Computed values

Mo4S4Se3Te (P3m1, No. 156) by SCAN => theoretical smallest direct gap 0.532 eV
Cs2TiCl3Br3 (R3m) by HSE06 => theoretical smallest direct gap 2.924 eV
rock-salt LaP (Fm-3m), +2.4% biaxial strain in the (001) plane by PBE0 (remark: doubtful: the step to a band edge, which was taken from another method's bands, may not hold here) => theoretical smallest direct gap 1.212 eV
HfTiO4 (P21) by HSE06 => theoretical smallest direct gap 4.071 eV
BST 50/50 (BaSrTi2O6) (P4/mmm, No. 123), +3% biaxial strain in the (001) plane by PBE => theoretical smallest direct gap 1.764 eV; vs expt.: BaSrTi2O6 (alloy, Pm-3m): smallest direct gap 3.96 eV (film, optical transmittance)
boron nitride (BN), 2D sheet, +2% biaxial strain in its plane by PBE => theoretical smallest direct gap 4.513 eV
Bi3SbTe6, 2D sheet, -1.5% biaxial strain in its plane by PBE+D3(BJ) => theoretical smallest direct gap 1.135 eV
NaLiIr2O4 (P2/m) by PBE => theoretical smallest direct gap 1.410 eV
titanium orthosilicate (TiSiO4) (Cmmm, No. 65) by HSEsol => theoretical smallest direct gap 2.538 eV
SnGeSi2O8 (C2, No. 5), -1.6% uniaxial strain along [100] by LDA => theoretical smallest direct gap 3.337 eV
caesium lead triiodide (CsPbI3) (I4/mcm, No. 140), +1.2% uniaxial strain along [100] by rSCAN => theoretical smallest direct gap 1.704 eV
WSSe, 2D sheet, +1.2% biaxial strain in its plane by PBE => theoretical smallest direct gap 1.584 eV
zirconium orthogermanate (ZrGeO4) (I-4m2, No. 119), at 4 GPa by r2SCAN => theoretical smallest direct gap 4.120 eV
germanium(II) selenide (GeSe), 2D sheet, +3% biaxial strain in its plane by r2SCAN => theoretical smallest direct gap 1.494 eV
SiGeC14 (Imm2, No. 44), +0.75% biaxial strain in the (100) plane by WC => theoretical smallest direct gap 1.318 eV
mercury monobromide (HgBr) (I4/mmm, No. 139), on the lattice of HgI by rev-vdW-DF2 => theoretical smallest direct gap 2.465 eV
TaBiBa2O6 (R-3, No. 148), -2% biaxial strain in the (0001) plane by PBEsol => theoretical smallest direct gap 2.545 eV; vs expt.: TaBiBa2O6 (R-3): band gap 3.2 eV (film, 40 nm, optical absorption)
aluminum monophosphide (AlP) (R-3m, No. 166) by PBE+D3(BJ) => theoretical smallest direct gap 0.733 eV; vs expt.: AlP (cubic, F-43m): smallest direct gap 3.6 eV (4.2 K, at Γ point)
corundum-type diindium trioxide, +3% biaxial strain in the (0001) plane, other dimensions held by PBE0@PBE => theoretical smallest direct gap 2.964 eV; vs expt.: unstrained In2O3 (Ia-3): band gap 2.95 eV (ceramic, diffuse reflectance)
demicheleite-(Cl) (bismuth thiochloride) (Pnma, No. 62), -1% biaxial strain in the (001) plane by LDA => theoretical smallest direct gap 1.740 eV; vs expt.: unstrained BiSCl (SbSI type, Pnma): band gap 1.89 eV
ZrTiHf2O8 (P2/m, No. 10) by PBE => theoretical smallest direct gap 2.305 eV
β-quartz silicon(IV) oxide, +1.5% biaxial strain in the (0001) plane, other dimensions held by PBE0@PBE => theoretical smallest direct gap 8.315 eV; vs expt.: unstrained SiO2 (P42/mnm): optical gap 8.75 eV (single crystal, 290 K, optical absorption threshold)
GaAl6P7 (Cm), -3% biaxial strain in the (010) plane by LDA => theoretical smallest direct gap 1.382 eV
NbTaO5 (Cm, No. 8), -2.25% biaxial strain in the (001) plane by GLLB-SC => theoretical smallest direct gap 5.564 eV
CuLaNCl (R3m, No. 160) by PBEsol => theoretical smallest direct gap 2.115 eV
HfSiN2O (Cm) by PBE => theoretical smallest direct gap 3.205 eV
rhombohedral Al4C3 (R-3m), -1.5% biaxial strain in the (0001) plane by PBE => theoretical smallest direct gap 2.001 eV
TiGe2O6 (C2, No. 5), +2.25% biaxial strain in the (001) plane by PBE => theoretical smallest direct gap 3.788 eV
HfO2 (P42/nmc) by PBE0@PBE => theoretical smallest direct gap 7.276 eV; vs expt.: HfO2 (phase not stated): smallest direct gap 5.9 eV
LiAgCl2 (Pmn21) by PBE0@PBE => theoretical smallest direct gap 4.680 eV
GaInN2 (P3m1, No. 156) by HSE06@PBE => theoretical smallest direct gap 1.339 eV; vs expt.: In0.5Ga0.5N (alloy, wurtzite, P63mc): band gap 1.75 eV (film, 295 K, optical absorption)
ZnBe5Hg3Cd3S12 (P31m, No. 157), -4.5% biaxial strain in the (0001) plane, other dimensions held by HSE06@PBE => theoretical smallest direct gap 1.618 eV